Computed values

| crystal | symmetry | case | experimental value | theory | remark | result |
|---|---|---|---|---|---|---|
| HfTi$_2$VO$_8$ | Pmmm | - | - | PBE | - | lattice constant a 3.037 Å; lattice constant b 6.588 Å; lattice constant c 6.635 Å; density 5.668 g/cm³; mean distance to the nearest neighbour 1.969 Å |
| CaPbTi$_2$O$_6$ | P4/mmm | - | - | HSE03 | - | calculated smallest direct gap 2.527 eV |
| ScCu$_2$GaO$_4$ | P$\bar{3}$m1 | constrained to the ScCu$_2$InO$_4$ lattice | - | PBEsol | - | mean distance to the nearest neighbour 1.927 Å; mean distance from the Ga site to its 6 nearest neighbours 2.111 Å |
| half-Heusler TiPtGe | F-43m | - | a = 5.935 Å (powder, diffraction) | LDA | - | lattice constant a 5.871 Å; density 10.36 g/cm³; mean distance to the nearest neighbour 2.542 Å |
| MgCaCl$_4$ | - | 2D form | - | PBE | - | calculated smallest direct gap 5.549 eV |
| GaP | - | sheet, on the lattice of GaAs | - | PBE | - | lowest optical phonon at the zone centre (negative if imaginary) -66.80 cm⁻¹ |
| InLiO | P4/mmm | -1.5% biaxial strain in the (001) plane | - | PBEsol | - | lowest optical phonon at the zone centre (negative if imaginary) 87.61 cm⁻¹ |
| Ti2Cl3Br3 | - | sheet, +0.5% biaxial strain in its plane | - | HSE06 | - | net moment 0.2 μB per atom |
| FeCoB$_2$ | Pmn2$_1$ | - | - | PET-OMat-S (machine-learned potential) | - | energy of formation -0.4 eV per atom |
| CrOsO6 | P4/mbm | -0.5% biaxial strain in the (001) plane | - | PBEsol | - | volume 12 Å³ per atom |
| RbAu$_4$Cd$_6$ | P$\bar{6}$m2 | - | - | PET-OMat-S (machine-learned potential) | - | elastic constant C44 14.34 GPa; Poisson's ratio (Hill average) 0.381; longitudinal speed of sound in a polycrystal 2.648 km/s; transverse speed of sound in a polycrystal 1.162 km/s; elastic Debye temperature 135.6 K |
| ScInAlN$_3$ | P3m1 | uniaxial [11$\bar{2}$0] strain of +1.5% | - | PBEsol | - | hole mass (harmonic mean over directions) 0.755 m_e; energy relative to the unstrained cell 2.383 meV/atom; uniaxial stress, positive in tension 4.686 GPa |
| Hg$_2$Sb$_2$Te$_5$ | P3m1 | P3m1 atomic arrangement with 29% mixed pairs | - | r2SCAN | - | density of states within about 0.4 eV of the Fermi level 0.372 states/eV per atom |
| YMn2O4 | C2/c, monoclinic | +2% (001) biaxial strain | - | SevenNet-0 (machine-learned potential) | not the ground state | volume 14 Å³ per atom |
| SnMgO2 | - | sheet, -2% biaxial strain in its plane | - | PBEsol | doubtful | hole mass (harmonic mean over directions) 1.631 m_e |
| Sc2InGaO6 | P-6m2 | - | - | MACE-MPA-0 (machine-learned potential) | - | bulk modulus 162 GPa |
| cubic lead(II) zirconate | - | - | density = 7.9826 g/cm³ (cubic perovskite, 520 K, X-ray density from lattice constant), a = 4.16 Å (cubic perovskite, paraelectric, 523 K) | PBE | - | density 7.893 g/cm³; mean distance to the nearest neighbour 2.262 Å; lattice constant a 4.177 Å; mean distance from the Pb site to its 12 nearest neighbours 2.954 Å |
| ilmenite-type nickel titanium trioxide | - | under biaxial strain of -2.4% in the (0001) plane | - | PBE | - | calculated band gap 0.9 eV |
| WMo3S6Se2 | Pm | - | - | PBE+D3(BJ) | - | volume 18 Å³ per atom |
| HgSbSe$_2$ | R$\bar{3}$m | constrained to the NaSbSe$_2$ lattice | - | PBE | - | density of states within about 0.2 eV of the Fermi level 0.509 states/eV per atom; mean Fermi velocity 6.700 10⁵ m/s |
| W2Nb2Se7Te | Pm | +3% biaxial strain in the (001) plane, other dimensions held | - | r²SCAN+D3(BJ) | - | mean distance to the nearest neighbour 2.578 Å; shortest distance from W to its first shell of neighbours 2.534 Å; longest distance from W to its first shell of neighbours 2.750 Å |
| ZrSnO$_4$ | Cmmm | under biaxial strain of -2% in the (010) plane | - | rigid-ion Morse (force field) | - | energy relative to the unstrained cell 19.75 meV/atom; mean in-plane stress, positive in tension -13.37 GPa |
| Ga$_2$Al$_2$P$_3$As | Amm2 | uniaxial [010] strain of +2.4% | - | CHGNet 0.3.0 (machine-learned potential) | - | volume 22 Å³ per atom |
| Ba$_3$Ti$_2$SnO$_9$ | Amm2 | uniaxial [001] strain of +2.4% | - | PBE | - | longest distance from Ti to its first shell of neighbours 2.281 Å; mean transverse strain -0.264 % |